{"compound": "Gd2CI", "space_group": "P63/mmc", "method": "r2SCAN, Reuss's bound at 300 K", "Reuss bulk modulus at 300 K by r2SCAN [GPa]": 62.4}
{"compound": "CaAs2O6", "space_group": "P-31m", "method": "r2SCAN, Reuss's bound at 300 K", "Reuss bulk modulus at 300 K by r2SCAN [GPa]": 115.9}
{"compound": "LiEuSn", "space_group": "Pnma", "method": "r2SCAN, Reuss's bound at 300 K", "Reuss bulk modulus at 300 K by r2SCAN [GPa]": 32.8}
{"compound": "Cu2MnAl Heusler alloy", "method": "r2SCAN, Reuss's bound at 300 K", "Reuss bulk modulus at 300 K by r2SCAN [GPa]": 122.6, "observed": "bulk modulus 109.9 GPa (300 K, from the elastic constants measured by Michelutti et al.)"}
{"compound": "C15 SrPd2", "method": "r2SCAN, Reuss's bound at 300 K", "Reuss bulk modulus at 300 K by r2SCAN [GPa]": 85.6}
{"compound": "CrN2", "space_group": "P63/mmc", "method": "r2SCAN, Reuss's bound at 300 K", "Reuss bulk modulus at 300 K by r2SCAN [GPa]": 314.6, "observed": "bulk modulus 286 GPa (in situ high-pressure X-ray diffraction)"}
{"compound": "Be2SnSiP4", "space_group": "I-4", "method": "r2SCAN, Reuss's bound at 300 K", "Reuss bulk modulus at 300 K by r2SCAN [GPa]": 85.5}
{"compound": "ordered Hf0.125Zr0.875", "space_group": "P-6m2", "method": "r2SCAN, Reuss's bound at 300 K", "Reuss bulk modulus at 300 K by r2SCAN [GPa]": 95.1}
{"compound": "Pd20Te7", "space_group": "R-3", "method": "r2SCAN, Reuss's bound at 300 K", "Reuss bulk modulus at 300 K by r2SCAN [GPa]": 112.8}
{"compound": "Y3GaO6", "space_group": "Cmc21", "method": "r2SCAN, Reuss's bound at 300 K", "Reuss bulk modulus at 300 K by r2SCAN [GPa]": 142.8}
{"compound": "double perovskite NaLa2TaO6", "method": "r2SCAN, Reuss's bound at 300 K", "Reuss bulk modulus at 300 K by r2SCAN [GPa]": 100.3}
{"compound": "Ti3Nb3Sn2", "space_group": "R32", "method": "r2SCAN, Reuss's bound at 300 K", "Reuss bulk modulus at 300 K by r2SCAN [GPa]": 138.1}
{"compound": "CeNi", "space_group": "Cmcm", "method": "r2SCAN, Reuss's bound at 300 K", "Reuss bulk modulus at 300 K by r2SCAN [GPa]": 55.9, "observed": "bulk modulus 25 GPa (295 K, powder X-ray diffraction under pressure)"}
{"compound": "Mg3IrO6", "space_group": "R-3", "method": "r2SCAN, Reuss's bound at 300 K", "Reuss bulk modulus at 300 K by r2SCAN [GPa]": 136.4}
{"compound": "LiMgP", "space_group": "P-43m", "method": "r2SCAN, Reuss's bound at 300 K", "Reuss bulk modulus at 300 K by r2SCAN [GPa]": 47.6}
{"compound": "ThNi5", "space_group": "P6/mmm", "method": "r2SCAN, Reuss's bound at 300 K", "Reuss bulk modulus at 300 K by r2SCAN [GPa]": 165.3}